First-principles data

| Crystal | Space group | System | Functional | Remark | Result | measured |
|---|---|---|---|---|---|---|
| GeSc₂Se₂Te₂ | R3m | +3% biaxial strain in the (0001) plane | rVV10 | - | V/N 28.2 Å^3/atom | - |
| ordered Ge₀.₇₅Si₀.₂₅O₂ | R-3 | -1% biaxial strain in the (10-10) plane | PET-MAD-S 1.6 (machine-learned potential) | - | total energy per atom referenced to zero strain 3.192 meV per atom; direction-averaged in-plane stress σip (positive for tension) -6.308 GPa | - |
| ZrOS | F-43m | - | CHGNet 0.3.0 (machine-learned potential) | - | V/N 16.1 Å^3/atom | ZrOS (P213): volume 15.40 Å³/atom (diffraction) |
| Ta3NbCN3 | Cm | at 3 GPa | r2SCAN | - | longest N bond length in the first coordination shell 2.105 Å; dilatation ΔV/V -1.213 % | - |
| RuCu2Co2 | I4/mmm | on the lattice of RuRh2Co2 | PBEsol | - | magnetic moment 0.66 μB/atom | - |
| hafnium nitride (HfN) | P6₃/mmc | -1% biaxial strain in the (0001) plane | PBE | - | density of states at the Fermi energy 0.290 states/eV per atom; total energy per atom referenced to zero strain 4.833 meV per atom; direction-averaged in-plane stress σip (positive for tension) -6.303 GPa | - |
| tetragonal BaNi2As2 | I4/mmm | at 16 GPa | r2SCAN | - | density of states at the Fermi energy 0.496 states/eV per atom | - |
| intermetallic CoNiAl₂ | P4/mmm | +3% biaxial strain in the (001) plane | LDA | - | N(E) within ~0.2 eV of EF 0.660 states/eV per atom; average Fermi velocity 3.509 10⁵ m/s | - |
| thiospinel FeNi₂S₄ | - | -1% biaxial strain in the (110) plane | PBEsol | - | N(E) within ~0.4 eV of EF 0.535 states/eV per atom; total energy per atom referenced to zero strain 1.987 meV per atom; direction-averaged in-plane stress σip (positive for tension) -2.097 GPa | - |
| intermetallic EuAu₂Sn | Fm-3m | -1.2% biaxial strain in the (110) plane | PBEsol | - | magnetic moment 1.70 μB/atom | - |
| α-Pb₃SO₆ | - | - | PBE0@PBE | - | calculated VBM–CBM gap 4.53 eV | - |
| intermetallic RuPd | R-3m | - | LDA | doubtful: it includes the strain energy of another functional's geometry | formation enthalpy 0.23 eV atom⁻¹ | - |
| NiPdSn8 | C222 | - | vdW-DF-cx | - | formation enthalpy -0.18 eV atom⁻¹ | - |
| GeSb₂SeTe₃ | R3m | -2.25% uniaxial strain along [11-20] | rev-vdW-DF2 | - | total energy per atom referenced to zero strain 2.692 meV per atom; uniaxial normal stress (compression negative) -1.288 GPa | - |
| Mg2SSe | P3m1 | +1% uniaxial strain along [0001] | GW (G₀W₀@PBE) | - | calculated VBM–CBM gap 4.37 eV | - |
| Hf₂Zr₂C₃N | R-3m | - | r2SCAN | doubtful: it includes the strain energy of another functional's geometry | formation enthalpy -1.38 eV atom⁻¹ | - |